- In4AlP4Sb (space group Imm2), biaxial ε∥ = +3%, (001) plane: DFT (LDA) volume 26 Å³/atom
- Ti3PtS8 (titanium platinum sulfide) (space group P-3m1): vdW-DF2 volume 21 Å³/atom
- MoIr (space group Pnma): PET-OMAD-S (machine-learned potential) volume 15 Å³/atom; vs observed: MoIr (Pmma): volume 14.64 Å³/atom (diffraction)
- SrTl2P2 (strontium thallium phosphide) (space group P63/mmc): DFT (r2SCAN) volume 28 Å³/atom
- Mo3Pd2 intermetallic (space group I4/mmm): PBEsol+SOC volume 15 Å³/atom
- V6TeSe (space group P3): DFT (PBEsol) volume 13 Å³/atom
- SbTeSe4 (space group C2/c): r2SCAN+D3(BJ) volume 27 Å³/atom
- SrCuO6I (space group P-31m): DFT (PBEsol) volume 14 Å³/atom
- Ba3Fe2O5 (space group Immm): CHGNet 0.3.0 (machine-learned potential) volume 18 Å³/atom
- 3R graphite (carbon), uniaxially strained by +2.4% along [1-100]: rev-vdW-DF2 volume 9 Å³/atom; vs observed: unstrained C (R-3m): volume 8.74 Å³/atom (diffraction)
- V4Rh4As3P (space group Pm): PET-OMat-S (machine-learned potential) volume 14 Å³/atom
- Sr2Ir intermetallic (space group Fm-3m): HSE12s+SOC volume 32 Å³/atom
- YCuSTe (space group P21/c): DFT (PBEsol) volume 21 Å³/atom
- tetrataenite (FeNi): DFT (LDA) volume 10 Å³/atom; vs observed: volume 11.49 Å³/atom (diffraction)
- CaSnTeO6 (space group P312), uniaxially strained by +2% along [1-100]: MACE-MPA-0 (machine-learned potential) volume 14 Å³/atom
- Zn4SSePo2 (space group I-42m), +2% uniaxial strain along [110]: PET-MAD-S 1.6 (machine-learned potential) volume 26 Å³/atom
- Pt5Au intermetallic (space group Cmmm): DFT (r2SCAN) volume 16 Å³/atom
- Au2InBi intermetallic (space group P4/mmm): DFT (PBEsol) volume 24 Å³/atom
- Hf3AlN (hafnium aluminum nitride) (space group Cmcm): PET-OMat-S (machine-learned potential) volume 17 Å³/atom
- AlSbSSe3 (space group P1): DFT (PBEsol) volume 28 Å³/atom
- Ga6AlPSb6 (space group Imm2): DFT (r2SCAN) volume 27 Å³/atom
- LuSe5 (space group Cmcm), at 4.5 GPa: rev-vdW-DF2 volume 24 Å³/atom
- CsCdCl2Br (space group P4/mmm): DFT (r2SCAN) volume 31 Å³/atom
- SrCaNi4F12 (strontium calcium nickel fluoride) (space group C2/m), biaxial ε∥ = +1%, (001) plane: CHGNet 0.3.0 (machine-learned potential) volume 14 Å³/atom